r2SCAN+rVV10 run on AuLiO₂ in C2/m, (101̄) facet finished: ionization potential = 6.22 eV
LDA against the same mixture run on Mo3Ge4Si2 in Pnma, compare: mixture finished: energy in LDA above the mixture of its competing phases = -2 meV per atom
PBE run on Pa3As in Pm-3m, (221) surface finished: surface energy = 1.54 J/m²
r²SCAN run on BaCdZnO3 in C2/m finished: net moment = 0.00 μB per atom
PBE surface energies in the Wulff construction run on ordered fcc (L1_2) Ga₃Sc at a degree of Sc richness of 0.2 finished: share of {100} facets = 52.6 %, share of the leading facets = 52.6 %
r²SCAN run on BiCuS₂ in Pnma finished: volume = 22.0 Å³ per atom [experimental value: volume 21.85 Å³/atom (diffraction)]
r2SCAN+U, scaled to measurement run on barium zinc fluoride (BaZnF₄) in I4₁/a finished: energy of Mn²⁺'s emission from r2SCAN+U = 2.04 eV
PET-MAD corrected by r2SCAN, by classical dynamics run on RbCdHfF7 in Cmcm (remark: an upper limit) finished: log10 of F's tracer diffusion coefficient (or its upper limit) at 800 K in the perfect crystal, in dynamics under a potential corrected by DFT = -6.83 cm²/s, log ionic conductivity of F (or its upper limit) at 800 K in the perfect crystal = -2.09 log₁₀ of S/cm
r²SCAN run on Ba3Gd4O9 in R3 finished: volume = 17.7 Å³ per atom
PBEsol run on C: diamond with 1 B and 1 S added, and 4 C removed, structure 5e2a8c finished: energy from the start = -0.50 eV
r²SCAN run on ZrPd8 in I4/mmm finished: volume = 15.4 Å³ per atom
r2SCAN+U run on trisodium vanadate (Na₃VO₄) in Fmm2, NSP calculation finished: volume = 13.0 Å³ per atom
r²SCAN run on H₃Li₄Pd₃ in P4/mmm finished: volume = 10.4 Å³ per atom
r2SCAN+rVV10 run on NiO₄Pd in P2/m finished: density = 6.09 g/cm³, cohesive energy = 4.13 eV/atom
r²SCAN run on InLi₃Rb₂S₄ in Pmc2₁ finished: density = 3.14 g/cm³, energy above competing phases = 42 meV/atom, cohesive energy = 3.39 eV/atom
r²SCAN run on kyawthuite (bismuth antimonate) finished: density = 8.31 g/cm³, energy above competing phases = -73 meV/atom, cohesive energy = 4.21 eV/atom
PBEsol run on Tl in Cu at 230 °C and −1.5 GPa (remark: positive pressure is hydrostatic tension) finished: solute-vacancy binding energy = 0.418 eV, solute's relaxation volume = 11.5 Å³
r²SCAN run on lithium cobaltate (LiCoO₂) in Fd3̄m, (311) facet, NSP calculation (remark: may be polar) finished: surface energy = 2.24 J/m²
r²SCAN run on dysprosium dihydride (DyH₂) in Fm3̄m finished: volume = 11.6 Å³ per atom [experimental value: volume 11.72 Å³/atom (diffraction)]
rev-vdW-DF2 run on Sr2HgBr6 in R-3 finished: net moment = 0.00 μB per atom
HSE (33% exact exchange) defect energies in mass action run on GaAs with 20% GaSb, doped with 10^18.16 cm⁻³ Be, grown at 400 °C with anion share 0.55 finished: log10 of the holes per cm³ = 18.16, supersaturation = -0.254 eV
PBE run on ReSc in P4/nmm finished: volume = 19.5 Å³ per atom
HSE (33% exact exchange) defect energies in mass action run on CuI with 20% CuBr, doped with 10^16.5 cm⁻³ S, grown at 350 °C with anion share 0.74 finished: log10 of the holes per cm³ = 19.83, log10 of the compensating charge per cm³ = 14.22, log10 of the solubility per cm³ = 18.16, supersaturation = -0.205 eV
r²SCAN run on Pt₂SiY in Pnma finished: energy of formation = -1.24 eV per atom
r²SCAN run on CaCu₂Si₂Th in P3̄m1, (0001) facet finished: surface energy = 1.19 J/m²
r²SCAN run on Ca₂IO₄P in Pbcm finished: net moment = 0.00 μB per atom
r2SCAN+rVV10 run on I₆PbTh in R3̄ finished: energy of formation = -1.11 eV per atom
r²SCAN run on AsGaPt₂Zr₂ in I4̄2d, H at an interstitial site (Hᵢ) finished: binding energy of one added H atom = -1.19 eV, volume that one added H atom takes up = 1.5 Å³, change of the cell's net moment with one H atom added = 0.00 μB
r2SCAN+rVV10 run on Sr3IrC in Cmcm finished: energy of formation = -0.16 eV per atom
PBE run on K₂Se₆Zr₃ in C2/m, NSP calculation finished: energy of formation = -1.41 eV per atom
r²SCAN run on AlLa₃Mg₃Ni₂ in P6̄2m, (112̄0) facet, NSP calculation finished: surface energy = 0.93 J/m²
r²SCAN run on Cu₉K₂S₆ in Pmm2 finished: net moment = 0.00 μB per atom